First-principles data

| crystal | symmetry | system | functional | remark | result | observed |
|---|---|---|---|---|---|---|
| NbNiAl2 | I-4m2 | +3% biaxial strain in the (001) plane | PBEsol | without LO-TO splitting | highest zone-center phonon 370 cm-1 | - |
| cubic ZrHfSrCaO6 | F-43m | - | LDA | - | calculated band gap 3.43 eV | - |
| trigonal Sn6Cu5Au | P-3m1 | - | PET-OMat-S (machine-learned potential) | - | elastic constant C44 36.20 GPa | - |
| W4Se7S | - | sheet | r²SCAN | doubtful | ionization potential 5.32 eV | - |
| MgSiN2 | P-6m2 | - | r²SCAN+D3(BJ) | - | volume 12.8 Å³/atom | - |
| Ag3In | P-3m1 | -1.2% biaxial strain in the (0001) plane | LAK | - | calculated band gap 0.00 eV | - |
| monoclinic Pd2PtHfGe2 | P2/m | - | PBEsol | - | density of states within about 0.4 eV of the Fermi level 0.564 states/eV per atom | - |
| trigonal Ga4B2N3P3 | P3m1 | - | rev-vdW-DF2 | - | volume 13.4 Å³/atom | - |
| tetragonal hafnium oxide | P42/nmc | - | PBE0@PBE | - | calculated band gap 7.20 eV | HfO2 (monoclinic, P21/c): band gap = 5.31 eV (powder, 300 K, diffuse reflectance) |
| tetragonal YCaPS | P4/mmm | - | r²SCAN | - | formation energy -2.12 eV/atom | - |
| tetragonal Zr2GeSiS2 | P-4m2 | - | BLYP | doubtful | shear modulus (Hill average) 70.75 GPa; Young's modulus (Hill average) 173.7 GPa; elastic constant C11 205.3 GPa; elastic constant C12 56.09 GPa; elastic constant C13 64.75 GPa; elastic constant C33 176.9 GPa | - |
| VFeSb | F-43m | - | SevenNet-l3i5 (machine-learned potential) | - | longitudinal speed of sound in a polycrystal 5.623 km/s; transverse speed of sound in a polycrystal 1.959 km/s; elastic Debye temperature 262.2 K | - |
| AgZn | P4/mmm | started as P4/mmm | PBE | doubtful: it includes the strain energy of another functional's geometry | formation energy -0.03 eV/atom | AgZn (β-brass (B2), Pm-3m): formation enthalpy = -6.27 kJ/mol (298 K) |
| B19 IrW | - | - | PBEsol | - | volume 14.7 Å³/atom | volume = 14.78 Å³/atom (diffraction) |
| hexagonal TiKPBr2 | P-6m2 | - | PET-MAD-S 1.6 (machine-learned potential) | - | bulk modulus 41 GPa | - |
| tetragonal Al2GaInN4 | P-42m | - | r²SCAN+D3(BJ) | - | volume 11.7 Å³/atom | - |